- CaOsSn$_4$ (I4/mcm): r2SCAN density ρ 8.06 g/cc, formation energy ΔE$_{cp}$ relative to the most competing phases 79 meV per atom, atomization energy per atom 4.07 eV atom⁻¹, DOS at the Fermi level 0.16 per eV per atom
- Rb$_2$SiF$_6$ (Fm$\bar{3}$m): r²SCAN0 average volume per atom 16.3 A^3/atom
- LaRuGeH (P4/nmm): r2SCAN average volume per atom 17.3 A^3/atom
- Rb$_2$Pb$_2$S$_3$ (C2/c): a learned potential, which relaxed it where DFT didn't volume from machine-learning force field relaxation without DFT refinement 33.15 A^3/atom, MLIP formation energy of the MLIP-relaxed structure -0.854 eV atom⁻¹, energy above the hull after geometry optimization with a machine-learning force field alone 6 meV per atom
- YInTe$_2$ (R$\bar{3}$m): r²SCAN+rVV10 density ρ 5.73 g/cc, formation energy ΔE$_{cp}$ relative to the most competing phases 18 meV per atom, atomization energy per atom 4.14 eV atom⁻¹
- CuSiO3 (Pmma): PBE E$_{form}$ -1.82 eV atom⁻¹
- PBrCl$_4$ (R3m): r²SCAN+D4 total magnetic moment per atom 0.00 Bohr magnetons per atom
- B2 ScIr (Pm-3m): PBE E$_{form}$ -1.02 eV atom⁻¹; vs experimental value: formation enthalpy = -180 kJ/mol, or -0.93 eV per atom (give or take 0.031, by direct synthesis calorimetry)